Calculated properties

Ba2BiSbO6 (space group #148) | r2SCAN | volume: 15.7 A^3/atom; vs experimental value: volume 15.66 Å³/atom (diffraction)
InTiWN2 (space group #129) | r2SCAN | volume: 13.9 A^3/atom
Zn5CN2 (space group P-4m2) | r2SCAN+rVV10 | volume: 13.6 A^3/atom
Fe2GeO5 (space group Pnnm) | HSE06 | volume: 12.8 A^3/atom